{"formula": "CaGa4", "sg": "I4/mmm, No. 139", "xc": "LDA", "computed band gap [eV]": 0.0}
{"formula": "Nb2ZnCl6", "sg": "C2/m, No. 12", "xc": "r2SCAN+D3(BJ)+SOC", "computed band gap [eV]": 0.0}
{"formula": "ordered Mg0.25Zn0.75O", "sg": "P3m1, No. 156", "case": "+2.25% axial strain along [0001] at fixed cross-section", "xc": "mBEEF", "computed band gap [eV]": 1.8, "measured": "Mg0.25Zn0.75O (alloy, wurtzite, P63mc): band gap 3.8 eV (film, 300 K, optical absorption)"}
{"formula": "wurtzite beryllium selenide", "case": "ε_biax = -1.5% in the (11-20) plane", "xc": "HSE06", "computed band gap [eV]": 4.0, "measured": "unstrained BeSe (F-43m): band gap 4.2 eV"}
{"formula": "CsBiSTe", "sg": "R3m", "xc": "LDA", "computed band gap [eV]": 1.2}
{"formula": "kesterite-type Cu2ZnGeTe4", "xc": "HISS+SOC", "computed band gap [eV]": 0.8}
{"formula": "NiTe", "sg": "R-3m", "xc": "HSEsol", "computed band gap [eV]": 0.0}
{"formula": "Cr3N", "sg": "P-6m2", "xc": "PBEsol", "computed band gap [eV]": 0.0}
{"formula": "RhCuTe4", "sg": "P2/m", "case": "at 2 GPa", "xc": "r2SCAN", "computed band gap [eV]": 0.0}
{"formula": "palmierite-type strontium orthovanadate", "case": "ε_biax = -1.5% in the (10-10) plane", "xc": "r2SCAN+SOC", "computed band gap [eV]": 4.1, "measured": "unstrained Sr3V2O8 (rhombohedral, R-3m): optical gap 3.85 eV (fundamental absorption boundary, optical absorption)"}
{"formula": "Al4P3Bi", "sg": "R3m, No. 160", "xc": "HSE06", "computed band gap [eV]": 0.0}
{"formula": "CaBePH", "sg": "P3m1", "xc": "HSE06", "computed band gap [eV]": 1.8}